DFT results

PET-MAD-S 1.6 (machine-learned potential) predicts that HgSe (R3m) has an elastic constant C44 of 10.59 GPa, a Poisson's ratio (Hill average) of 0.374, a longitudinal speed of sound in a polycrystal of 2.850 km/s, a transverse speed of sound in a polycrystal of 1.277 km/s and an elastic Debye temperature of 138.3 K. When HgSe (F-43m) is measured, the Poisson's ratio is 0.361 (isotropic average of measured elastic constants). When HgSe (zincblende, F-43m) is measured, the Debye temperature is 151 K (from elastic constants, low-temperature limit).
PET-MAD-S 1.6 (machine-learned potential) predicts that tetragonal PtCs2F5 (P4/mmm) has an elastic constant C44 of 10.77 GPa, a Poisson's ratio (Hill average) of 0.274, a longitudinal speed of sound in a polycrystal of 2.758 km/s, a transverse speed of sound in a polycrystal of 1.538 km/s and an elastic Debye temperature of 181.4 K.
CHGNet 0.3.0 (machine-learned potential) gives trigonal CoFeBaO6 (P312) (under 1.5 GPa) an elastic constant C44 of 25.80 GPa, a Poisson's ratio (Hill average) of 0.390, a longitudinal speed of sound in a polycrystal of 4.839 km/s, a transverse speed of sound in a polycrystal of 2.059 km/s and an elastic Debye temperature of 289.9 K.
PET-OMat-S (machine-learned potential) predicts that Cr4SiN3 (P63/mmc) (remark: not the ground state) has an elastic constant C44 of 95.29 GPa, a Poisson's ratio (Hill average) of 0.349, a longitudinal speed of sound in a polycrystal of 7.366 km/s, a transverse speed of sound in a polycrystal of 3.545 km/s and an elastic Debye temperature of 555.8 K.
PET-MAD-S 1.6 (machine-learned potential) gives CaLiGa3 (I-4m2) an elastic constant C44 of 40.19 GPa, a Poisson's ratio (Hill average) of 0.213, a longitudinal speed of sound in a polycrystal of 4.689 km/s, a transverse speed of sound in a polycrystal of 2.830 km/s and an elastic Debye temperature of 346.9 K.
MACE-MPA-0 (machine-learned potential) gives Mg2CdZn4O7 (R3m) an elastic constant C44 of 31.74 GPa, a Poisson's ratio (Hill average) of 0.349, a longitudinal speed of sound in a polycrystal of 5.821 km/s, a transverse speed of sound in a polycrystal of 2.804 km/s and an elastic Debye temperature of 399.6 K.
PET-OMAD-S (machine-learned potential) gives rhombohedral Ta5C3P2 (R-3m) an elastic constant C44 of 197.1 GPa, a Poisson's ratio (Hill average) of 0.284, a longitudinal speed of sound in a polycrystal of 5.618 km/s, a transverse speed of sound in a polycrystal of 3.086 km/s and an elastic Debye temperature of 438.4 K.
PET-OMat-S (machine-learned potential) predicts that trigonal AlGa3NAs3 (P3m1) has an elastic constant C44 of 32.87 GPa, a Poisson's ratio (Hill average) of 0.300, a Vickers hardness (empirical estimate) of 4.842 GPa, a longitudinal speed of sound in a polycrystal of 4.851 km/s, a transverse speed of sound in a polycrystal of 2.591 km/s and an elastic Debye temperature of 314.2 K.
PET-OMat-S (machine-learned potential) predicts that trigonal Ga6NP5 (P3m1) has an elastic constant C44 of 43.80 GPa, a Poisson's ratio (Hill average) of 0.251, a Vickers hardness (empirical estimate) of 7.247 GPa, a longitudinal speed of sound in a polycrystal of 5.865 km/s, a transverse speed of sound in a polycrystal of 3.380 km/s and an elastic Debye temperature of 416.2 K.
SevenNet-l3i5 (machine-learned potential) gives Ni5CuP (P4/mmm) an elastic constant C44 of 81.40 GPa, a Poisson's ratio (Hill average) of 0.347, a longitudinal speed of sound in a polycrystal of 5.733 km/s, a transverse speed of sound in a polycrystal of 2.772 km/s and an elastic Debye temperature of 412.2 K.
MACE-MPA-0 (machine-learned potential) predicts that tetragonal InZn2MnN (P4/mmm) has an elastic constant C44 of 20.01 GPa, a Poisson's ratio (Hill average) of 0.389, a longitudinal speed of sound in a polycrystal of 4.038 km/s, a transverse speed of sound in a polycrystal of 1.721 km/s and an elastic Debye temperature of 235.4 K.
MACE-MPA-0 (machine-learned potential) gives rhombohedral InZr2B (R-3m) an elastic constant C44 of 27.42 GPa, a Poisson's ratio (Hill average) of 0.322, a longitudinal speed of sound in a polycrystal of 4.144 km/s, a transverse speed of sound in a polycrystal of 2.125 km/s and an elastic Debye temperature of 263.1 K.
DFT-LDA predicts that cubic CdNiMg2 (Fm-3m) has an elastic constant C44 of 64.70 GPa and a Poisson's ratio (Hill average) of 0.333.
EAM (force field) gives FeCoPt (P63/mmc) an elastic constant C44 of 24.09 GPa, a Poisson's ratio (Hill average) of 0.386, a longitudinal speed of sound in a polycrystal of 4.581 km/s, a transverse speed of sound in a polycrystal of 1.976 km/s and an elastic Debye temperature of 291.7 K.
MACE-MPA-0 (machine-learned potential) predicts that tetragonal RuWV4 (P4/mmm) has an elastic constant C44 of 87.69 GPa, a Poisson's ratio (Hill average) of 0.337, a longitudinal speed of sound in a polycrystal of 6.401 km/s, a transverse speed of sound in a polycrystal of 3.174 km/s and an elastic Debye temperature of 440.2 K.
SevenNet-0 (machine-learned potential) predicts that tetragonal CuNi2Zr3 (P4/mmm) has an elastic constant C44 of 21.33 GPa, a Poisson's ratio (Hill average) of 0.449, a longitudinal speed of sound in a polycrystal of 4.191 km/s, a transverse speed of sound in a polycrystal of 1.271 km/s and an elastic Debye temperature of 168.3 K.